First-principles data

Compound, Space group, Case, Theory, Result, observed
CdCl2, #166, at the r2SCAN+rVV10 geometry, HSE06 with spin-orbit coupling, calculated Eg^dir 5.10 eV, "band gap = 6.4 eV (single crystal, near-normal-incidence reflectance)"
CsCl-type TmAu, #221, -, B3LYP, formation energy -0.99 eV atom⁻¹, -
CsBa2SnS4Cl, #14, -, vdW-DF2, formation energy -1.76 eV atom⁻¹, -
NiB, #63, geometry: r2SCAN, RPA, formation energy -0.16 eV atom⁻¹, "formation enthalpy = -46.4 kJ/mol (orthorhombic, 298 K)"
delafossite CoPdO2, #166, -, vdW-DF-cx, formation energy -0.95 eV atom⁻¹, -
Mn7SiO12, I41/acd, -, r2SCAN+D4, calculated Eg^dir 0.40 eV, -
rock-salt KCl, Fm-3m, -, SCAN, B0 22 GPa, bulk modulus = 19.7 GPa (4.2 K)
Mg10Si3O14(OH)4, #34, -, B3LYP, calculated VBM–CBM gap 7.38 eV, -
alpha-Sr3(PO4)2, #166, -, r2SCAN0, C33 211 GPa; C44 50.2 GPa; C66 48.7 GPa, -
rock-salt TiN, #225, -, PBEsol, formation energy -1.92 eV atom⁻¹, "formation enthalpy = -336.6 kJ/mol (face-centred cubic, 298 K)"
rock-salt GdN, -, -, PBE0, cell length a 4.979 Å, a = 4.99 Å (NaCl type)
HfMo2, #227, -, r2SCAN, cell length a 7.543 Å, "a = 7.555 Å (η, MgCu2 type)"
CsCl-type TmCd, #221, -, revTPSS, C33 88.8 GPa; C44 53.6 GPa; C66 53.6 GPa, -
hexagonal CuS, -, -, revPBE+D3, formation energy -0.15 eV atom⁻¹, formation enthalpy = -53.14 kJ/mol (298 K)
V2GeC MAX phase, -, -, optB88-vdW, volume 11.9 A^3/atom, -
fluorite CdF2, #225, -, AM05, νTO(Γ) 205 cm⁻¹, "zone-centre TO phonon = 200 cm⁻¹ (fluorite, far-IR reflectance)"